Simulation summary

Task: estimate the r²SCAN+U result for CaFeF6 (calcium iron fluoride) [P-1] (remark: the magnetic order is undecided).
Answer: magnetic moment 0.5 μ_B/atom

Task: estimate the hybrid DFT (HSE06) result for Cs2Na2HfTe4 (cesium sodium hafnium telluride) [C222].
Answer: magnetic moment 0.0 μ_B/atom

Q: What does r²SCAN+rVV10 give for KScSe2 (potassium scandium selenide) [R-3m]?
A: The mass density is 3.91 g/cm³, the energy relative to the most stable decomposition products is -141 meV/atom and the cohesive energy (E_coh) is 4.53 eV/atom.

Task: estimate the r²SCAN+D3 result for magnesium gallium selenide [Pc].
Answer: mean atomic volume 25 Å3/atom

Q: What does DFT (r2SCAN) give for Cs2CuMnCl6 (cesium copper manganese chloride) [C2/m]?
A: The magnetic moment is 0.4 μ_B/atom.

Q: What does r²SCAN+D4 give for Cl3 O1 S1 [P1]?
A: The mass density is 1.95 g/cm³ and the energy relative to the most stable decomposition products is 39 meV/atom.

Task: estimate the hybrid DFT (HSE06) result for Na2TiO3 (sodium titanium oxide) [Cmc21].
Answer: calculated bandgap energy 5.8 eV

Task: estimate the DFT (r2SCAN) result for ordered IrGe0.25Si0.75 [Pm].
Answer: elastic shear modulus 70 GPa and Young's modulus 188 GPa

Task: estimate the DFT-PBE result for Fe7B3 (iron boride) [P63mc].
Answer: mass density 7.48 g/cm³, energy relative to the most stable decomposition products 42 meV/atom, cohesive energy (E_coh) 5.55 eV/atom and density of states at the Fermi level 0.75 per eV per atom

Task: estimate the hybrid DFT (HSE06) result for NaLi2Mg3N3 (sodium lithium magnesium nitride) [I-4m2].
Answer: calculated direct gap Eg^dir 2.92 eV

Q: What does r²SCAN+rVV10 give for Li2SnTe2 (lithium tin telluride) [P-3m1]?
A: The mass density is 4.80 g/cm³, the energy relative to the most stable decomposition products is 52 meV/atom and the cohesive energy (E_coh) is 3.11 eV/atom.

Q: What does r²SCAN+rVV10 give for B2 Cr1 Fe1 O6 [R-3]?
A: The enthalpy of formation is -2.4 eV/atom.

Task: estimate the r²SCAN+U+rVV10 result for rutile ferrous fluoride.
Answer: maximum atomic magnetic moment μ_max 3.44 μ_B, μ_0M_s 0.00 T and magnetic energy difference ΔE = E_other − EFM (lowest-energy other order) -20 meV per magnetic atom
In the lab, it shows an ordered moment of 3.93 μB (rutile, single crystal, for Fe, high-energy nonresonant magnetic x-ray diffraction). In the lab, FeF2 (amorphous) shows a saturation moment per atom of 1.3 μB (film, approximate; saturated at high field, below 21 K, magnetization).

Q: What does r²SCAN+rVV10 give for CsLuSe2 (cesium lutetium selenide) [P63/mmc]?
A: The energy to release solid Se is 3.93 eV per Se atom and the relative mass loss Δm/m0 for the first Se removal step is 22.6 %.

Task: estimate the r²SCAN+rVV10 result for sodium thiophosphate [I-42m].
Answer: mass density 2.08 g/cm³, energy relative to the most stable decomposition products 43 meV/atom and cohesive energy (E_coh) 3.42 eV/atom
In the lab, Na3PS4 (cubic, I-43m) shows a density of 2.2 g/cm³ (approximate value).

Task: estimate the r²SCAN+U result for Cs2CeGaI6 (cesium cerium gallium iodide) [Fm-3m].
Answer: mean atomic volume 50 Å3/atom

Q: What does DFT (r2SCAN) give for trirutile zinc tantalate?
A: The elastic shear modulus is 91 GPa and the Young's modulus is 237 GPa.

Task: estimate the DFT (r2SCAN) result for Na3Tl5S8 (sodium thallium sulfide) [C2].
Answer: magnetic moment 0.0 μ_B/atom

Q: What does r²SCAN+rVV10 give for P1 S2 Si1 [P2/m]?
A: The enthalpy of formation is -0.5 eV/atom.

Task: estimate the hybrid DFT (HSE06) result for Sr2CdAs2 (strontium cadmium arsenide) [Cmc21].
Answer: calculated direct gap Eg^dir 1.19 eV, mass density 5.00 g/cm³ and energy relative to the most stable decomposition products -76 meV/atom

Task: estimate the DFT (r2SCAN) result for TaV2Re3 [P4/mmm] (no spin).
Answer: mean atomic volume 15 Å3/atom

Q: What does hybrid DFT (HSE06) give for P2 Sb1 Se6 Tl1 [P-31c]?
A: The calculated direct gap Eg^dir is 1.59 eV.
In the lab, P2 Sb1 Se6 Tl1 (P21) shows a band gap of 1.68 eV (powder, diffuse reflectance).

Q: What does DFT (r2SCAN) give for Li2HfV2O5 (lithium hafnium vanadium oxide) [C2/m]?
A: The enthalpy of formation is -2.7 eV/atom.

Q: What does PBEsol, harmonic give for Sr2Cu2O5 [Pmma]?
A: The softest optical mode frequency at q = 0 in GGA-PBEsol (negative if unstable) is 35 1/cm, the ω_max(Γ) (PBEsol, no NAC) is 689 1/cm, the PBEsol-calculated frequency of the lowest-lying cell-doubling phonon (negative for an unstable mode) is -72 1/cm, the PBEsol minimum phonon frequency ω_min (negative if imaginary, otherwise set to 0) is -72 1/cm and the maximum lattice vibrational frequency at the PBEsol level is 689 1/cm.